Calculated properties

Within SevenNet-l3i5 (machine-learned potential), HMnOI (Cmc21) is found to have a cell volume per atom of 17.5 Å3/atom.
Within SOGGA, CdZnSSe (R3m) (+2.25% shear strain between [1-100] and [0001]) is found to have a theoretical E_gap of 0.67 eV. Experimentally, Cd0.5Zn0.5S0.5Se0.5 (wurtzite, P63mc) has a band gap of 2.43 eV (film, 300 K, optical transmission).
Within DFT-r2SCAN, BaCaGeS4 (P21/m) is found to have a minimum first-shell coordination distance d_min of Ca of 2.850 Å and a longest Ca–X distance (X = first-shell neighbor) of 2.988 Å.
Within DFT-r2SCAN, HgZn4Te5 (R3m) (+1% uniaxial strain along [0001]) is found to have a m_h* (harmonic average over directions) of 0.236 m₀, an E_strain of 0.669 meV per atom and a stress along the uniaxial loading direction (positive for tension) of 0.767 GPa.
Within SevenNet-l3i5 (machine-learned potential), SrLaZn2Si2 (P-3m1) (+2.25% biaxial strain in the (0001) plane, other dimensions held) is found to have an E_strain of 10.97 meV per atom and a mean in-plane stress (negative in compression) of 3.138 GPa.
Within DFT-HSE06, GaAl3P3As (R3m) (on the lattice of GaAl3P3Sb) is found to have an electron effective mass of 0.33 m₀.
Within DFT-HSE06, Ba3ZnP2O (P4/mmm) is found to have a unit cell dimension a of 4.579 Å, a unit-cell edge length c of 10.47 Å, a calculated density of 4.202 g/cm³, a mean nearest-neighbor separation of 2.486 Å, a minimum first-shell coordination distance d_min of P of 2.206 Å and a longest P–X distance (X = first-shell neighbor) of 2.206 Å.
Sc2Al2B3N7 (Imm2) (on the lattice of Ga2Al2B3N7) was studied in r2SCAN+rVV10, where its theoretical min. direct gap equals 1.631 eV.
Ca4Cu8GaGeAs6 (I-42m) was studied in PET-OMAD-S (machine-learned potential) (remark: without LO-TO splitting), where its highest Γ-point phonon frequency equals 260 cm^-1.
SrGeCl6 (Fm-3m) was studied in DFT-HSE06, where its isotropic Poisson ratio (VRH) equals 0.343.
Within DFT-PBEsol, Mg3Hg2STe4 (R3m) is found to have a min. optical phonon freq. at Γ (imag. as negative) of 15.73 cm^-1.
Within SOGGA11, MgZrTe2 (P63/mmc) is found to have a Voigt–Reuss–Hill shear modulus of 33.57 GPa, an E_Hill of 86.56 GPa, an elastic stiffness coefficient c11 of 100.1 GPa, an elastic stiffness coefficient c12 of 43.16 GPa and an elastic stiffness coefficient c13 of 55.02 GPa.
Within DFT-HSE06, Ca2PdCuP2 (P-6m2) (+2% biaxial strain in the (0001) plane, other dimensions held) is found to have a theoretical E_gap of 0.00 eV.
Within rev-vdW-DF2, AuSn4InSb4 (P2) (-1.5% uniaxial strain along [001]) (remark: doubtful) is found to have a density of states N(E) averaged over approximately E_F ± 0.2 eV of 0.485 states/eV per atom.
K2CuAgHf2O6 (Amm2) was studied in SevenNet-0 (machine-learned potential), where its cell volume per atom equals 16.8 Å3/atom.
Within DFT (LDA), C2H4N2O2 (P21/c) (at 6 GPa) is found to have an electron effective mass of 1.13 m₀.
LaVS4 (I41/a) was studied in DFT-r2SCAN, where its compression modulus equals 64 GPa.
CuHf (Pm-3m) was studied in DFT-r2SCAN, where its compression modulus equals 139 GPa.
Fe5Ni4Si3 (C2/m) was studied in N12, where its magnetization M equals 0.74 μB/atom.
Within DFT-r2SCAN, MgCd (P4/mmm) is found to have a cell volume per atom of 20.9 Å3/atom. Measurements on MgCd (Pmma) find a volume of 21.31 Å³/atom (diffraction).
Within BLYP, Hf2ZrTiSi4 (Pm) (remark: doubtful: it includes the strain energy of another functional's geometry) is found to have an E_f of -0.58 eV/atom.
Within DFT-PBEsol, Au2AlGaO4 (R-3m) is found to have a min. optical phonon freq. at Γ (imag. as negative) of 55.80 cm^-1.
Within DFT-PBEsol, Ta3Ti3WIr5 (Cmm2) (at 2.5 GPa) is found to have a density of states N(E) averaged over approximately E_F ± 0.4 eV of 0.657 states/eV per atom.
Within DFT-PBEsol, HfZrNb2Ga2 (P4/mmm) is found to have an optical reflectivity at a wavelength of 589 nm of 51.09 %, an index of refraction n for 589 nm light of 3.120, a k (589 nm) of 2.922, an index of refraction n for 193 nm light of 1.845 and a k (193 nm) of 2.142.
Within DFT-r2SCAN, Lu4FeZn3 (P4/mmm) is found to have a min. optical phonon freq. at Γ (imag. as negative) of 51.64 cm^-1.
Within DFT-r2SCAN, full-Heusler TiRu2Ga is found to have a theoretical E_gap of 0.00 eV.
Within MACE-MPA-0 (machine-learned potential), Mg2ZnSn3O6 (Cm) is found to have an E_f of -1.79 eV/atom.
H8NC3Cl (P21/c) (+2.4% uniaxial strain along [010], other dimensions held) was studied in DFT-PBEsol, where its m_h* (harmonic average over directions) equals 3.041 m₀, its E_strain equals 0.314 meV per atom and its stress along the uniaxial loading direction (positive for tension) equals 0.470 GPa.
Within HSEsol, hcp Fe is found to have a cell volume per atom of 9.4 Å3/atom. In experiments on Fe (Im-3m), the volume is 11.84 Å³/atom (diffraction).
PtCu2Al (P4/mmm) was studied in EAM (force field) (remark: doubtful: it relaxed to a cell whose proportions differ from the given one's by over 8%), where its cell volume per atom equals 13.2 Å3/atom.
Within BEEF-vdW, 1T-PtS2 (P-3m1) (remark: doubtful: it relaxed to a cell whose proportions differ from the given one's by over 8%) is found to have an elastic stiffness coefficient c33 of 13.89 GPa, an elastic stiffness coefficient c44 of 4.65 GPa and an isotropic Poisson ratio (VRH) of 0.247.
Within DFT-r2SCAN, Cd2Ta3O8 (C2/m) is found to have a density of states N(E) averaged over approximately E_F ± 0.4 eV of 0.277 states/eV per atom.